{"compound": "ordered InP0.6As0.4", "space_group": "#5", "system": "(100) facet, film 14.1 angstroms in thickness", "expt.": "InP0.6As0.4 (alloy, F-43m): band gap 0.93 eV (film, 4 K, photoluminescence)", "method": "EV93", "calculated smallest valence-to-conduction band gap at the same k-point [eV]": 1.170}